Calculated properties

| Formula | Symmetry | Case | experiment | Theory | Remark | Result |
|---|---|---|---|---|---|---|
| HfMn<sub>6</sub>Ga<sub>2</sub>Sn<sub>4</sub> | P6/mmm | - | - | r²SCAN | - | calculated band gap 0.00 eV |
| Mg<sub>3</sub>SeS<sub>2</sub> | Cc | - | - | r2SCAN+rVV10 | - | depth of the self-trapped hole's level 1.01 eV; hole self-trapping energy 0.30 eV |
| PtSbTe | Pbca | - | - | r2SCAN+rVV10 | - | formation energy -0.40 eV/atom |
| ErCoC<sub>2</sub> | Amm2 | - | - | r²SCAN | - | formation energy -0.42 eV/atom |
| Gd11YAl20O48 | F222 | - | - | r²SCAN | the magnetic order is undecided | net magnetic moment 0.09 μB/atom |
| NaNi<sub>2</sub>In<sub>9</sub> | P6/mmm | - | - | r2SCAN+rVV10 | - | shear modulus 25 GPa; Young's modulus 66 GPa |
| Mg2ZnS3 | Cmc21 | - | - | a hybrid's calculation of manganese's light (HSE06 ΔSCF on r2SCAN+U's structure, scaled to measurement) | - | energy of Mn²⁺'s emission 2.189 eV |
| MnPt<sub>5</sub>Si | P4/mmm | - | - | r²SCAN | - | shear modulus 85 GPa; Young's modulus 227 GPa |
| ZnSnSb<sub>2</sub>(110) surface | I-42d | - | - | r2SCAN+rVV10 | - | ionization energy 4.69 eV |
| RbPdCd3 | Imma | - | - | r2SCAN+rVV10 | - | volume 28.2 Å³/atom |
| Sr<sub>2</sub>AlSbO<sub>6</sub> | Fm-3m | - | - | r2SCAN+rVV10 | - | volume 11.6 Å³/atom |
| Ag2MgSnTe4 | I-4 | elements: metals | - | r²SCAN | - | energy of the cheapest swap of two unlike atoms 0.19 eV |
| Ba3(PO4)2 | R-3m | F on O's site | - | r2SCAN, against HSE06's band edges | - | defect's donor level, below the conduction-band bottom 2.55 eV; defect's acceptor level, above the valence-band top 4.45 eV; defect's deepest level, from the nearer band edge 2.55 eV |
| olivine Mg<sub>2</sub>GeO<sub>4</sub> | - | - | Mg2GeO4 (spinel, Fd-3m): optical gap 5.1 eV (film, spectroscopic ellipsometry) | HSE | - | calculated least direct gap 5.45 eV |
| Zn2Si2AsP3 | C2 | - | - | HSE | - | net magnetic moment 0.00 μB/atom |
| Mg<sub>3</sub>In<sub>2</sub>Se<sub>6</sub>(01-12) surface | R3 | - | - | r2SCAN+rVV10 | - | surface energy 0.63 J/m2 |